DFT results

With DFT (LDA), we obtain for γ-Si3N4 (space group Fd-3m) a calculated maximum gap around the Fermi energy of 3.171 eV and a calculated E$_{LUMO}$ − E$_{HOMO}$ of 3.171 eV. Measurements on it find a band gap of 5.05 eV. Calculations on a (010)-oriented surface of M'-YTaO$_4$ (11.1 Å thick film) with DFT (PBE) yield a specific surface energy of 0.58 J/m².